Computed values

We ran r²SCAN on MnGaAl2 (P4_2/mnm, tetragonal) and found that its crystal density is 4.56 g cm⁻³, its energy above the convex hull of competing phases is 68 meV atom⁻¹, its cohesive energy is 3.45 eV/atom and its Fermi-level density of states is 0.07 per eV per atom.
We ran r2SCAN+rVV10 on BaPt2SnBi (P2_1/m, monoclinic) and found that its crystal density is 11.41 g cm⁻³, its energy above the convex hull of competing phases is -11 meV atom⁻¹, its cohesive energy is 4.89 eV/atom and its Fermi-level density of states is 0.44 per eV per atom.
We ran r²SCAN on Zr3CoSi3 (C2/m, monoclinic) and found that its crystal density is 6.00 g cm⁻³, its energy above the convex hull of competing phases is -2 meV atom⁻¹, its cohesive energy is 6.03 eV/atom and its Fermi-level density of states is 0.36 per eV per atom.
We ran r²SCAN on Ce2ZrO6 (P-3m1, trigonal) and found that its average volume per atom is 13 Å^3/atom.
When CaPd2PH (Cmcm, orthorhombic) is calculated with r2SCAN+rVV10, the crystal density is 6.50 g cm⁻³, the energy above the convex hull of competing phases is 2 meV atom⁻¹, the cohesive energy is 4.20 eV/atom and the Fermi-level density of states is 0.25 per eV per atom.
We ran r²SCAN on VIr3 (Pm-3m) and found that its crystal density is 18.86 g cm⁻³, its energy above the convex hull of competing phases is 19 meV atom⁻¹, its cohesive energy is 7.02 eV/atom and its Fermi-level density of states is 0.44 per eV per atom.
We ran r²SCAN on YZrSb (I4/mmm, tetragonal) (remark: the magnetic order is undecided) and found that its largest atomic magnetic moment is 0.10 Bohr magnetons, its magnetic polarization J is 0.06 T, its abs((N_↑ − N_↓)/(N_↑ + N_↓)) at E_F is 26 % and its ferromagnetic stabilization energy relative to the lowest competing magnetic order is 0.0 meV per magnetic atom.
We ran r²SCAN on the (0001) surface of Ti8C3N2 (R-3m) and found that its surface formation energy is 2.5 J/m².
When CrRh18Zn10B8 (P4/mbm, tetragonal) is calculated with r²SCAN, the magnetization M is 0.0 μB/atom.
We ran r²SCAN on the (021) surface of digallium tritelluride (Cc, monoclinic) and found that its surface formation energy is 0.4 J/m².
When tantalum triselenide (P2_1/m, monoclinic) is calculated with rev-vdW-DF2, the average volume per atom is 22 Å^3/atom.
We ran RPBE on TlBi (P2_1/m, monoclinic) (remark: on (001)) and found that its areal double-layer capacitance C_dl from DFT-RPBE is 15.0 μF/cm² and its E_pzc from RPBE is -1.19 V.
We ran r²SCAN on Ni4ZnGa3 (R3, rhombohedral) and found that its modulus of rigidity (G) is 44 GPa and its E-modulus is 121 GPa.
We ran r²SCAN on Zr3AgN (Pm-3m) and found that its B_0 is 154 GPa.
We ran the study of a defect in HSE06 (with r2SCAN's lattice and size correction) on substitutional Rh on the Ca site in SrCaU2O8 (R-3m, rhombohedral) and found that its donor level below the CBM (HSE06) is 1.88 eV, its acceptor transition level of the defect above the valence band maximum (HSE06) is 2.69 eV and its HSE06 trap depth of the deepest defect level, relative to the nearest band edge is 1.82 eV.
We ran r2SCAN, for its lowest face on Ta2V3C4 (C2/m, monoclinic) and found that its γ_s is 1.75 J/m² and its work function is 3.96 eV.
We ran r2SCAN+rVV10 on TbMgSb (P4/nmm) and found that its B_0 is 49 GPa.
We ran r²SCAN on the (100) surface of Mg7Ta16SbO48 (Fmmm, orthorhombic) and found that its surface formation energy is 1.2 J/m².
When Pd5Te8Se2 (Cm) is calculated with r2SCAN+rVV10, the average volume per atom is 24 Å^3/atom.
When Pt3In7 (Im-3m) is calculated with GGA-PBEsol, the average volume per atom is 21 Å^3/atom. Experiment gives Pt3In7 (Im-3m) a volume of 20.95 Å³/atom (293 K, diffraction).
We ran r²SCAN on Sc6S5 (R-3m) and found that its mean specific surface energy of the Wulff polyhedron is 1.00 J/m², its Wulff area fraction of the main facet family is 43 %, its equilibrium crystal shape (ECS) flatness is 1, its elongation of the equilibrium crystal shape is 1.33, its sphericity of the Wulff shape is 0.93 and its formation energy of a 5 nm nanoparticle is -1.714 eV/atom.
When TiNbC2 (R-3m, rhombohedral) is calculated with r²SCAN, the B_0 is 287 GPa.
When HfSn9O20 (C2/m, monoclinic) is calculated with derived from HSE06, and from the study of doping limits (r2SCAN, against HSE06's band edges), the width of the Fermi-level window between the doping limits is 4.49 eV.
When Lu12Ta3TcO28 (C2, monoclinic) is calculated with r²SCAN (remark: the magnetic order is undecided), the largest atomic magnetic moment is 1.03 Bohr magnetons, the magnetic polarization J is 0.04 T and the ferromagnetic stabilization energy relative to the lowest competing magnetic order is 0.0 meV per magnetic atom.